DFT (r2SCAN) run on CrB-type NiB finished: unit-cell edge length a = 2.918 Å, lattice constant b = 7.307 Å, unit-cell parameter c = 2.963 Å, mass per unit volume = 7.307 g/cm^3, mean nearest-neighbour (NN) spacing = 1.934 Å [measured: a = 2.925, b = 7.396, c = 2.966 Å (diffraction, on the paper's own axes), density 7.195 g/cm³ (X-ray)]
DFT (PBEsol) run on Sc2SnGeO7 (Cm) finished: heat of formation = -2.52 eV/atom
MACE-MPA-0 (machine-learned potential) run on La2Cr4Si3GeC2 (I4mm) finished: polycrystalline shear modulus in the Voigt-Reuss-Hill approximation = 86.70 GPa, Young's modulus E in the Hill approximation = 214.4 GPa, highest zone-center phonon frequency of the computed cell = 528.8 cm⁻¹, Voigt-Reuss-Hill Poisson ratio ν_VRH = 0.236, longitudinal wave velocity of the polycrystalline aggregate = 6.362 km/s, polycrystalline transverse sound velocity = 3.738 km/s
hybrid DFT (HSE06) run on Zn4NiAu (P4/mmm) finished: calculated energy gap = 0.00 eV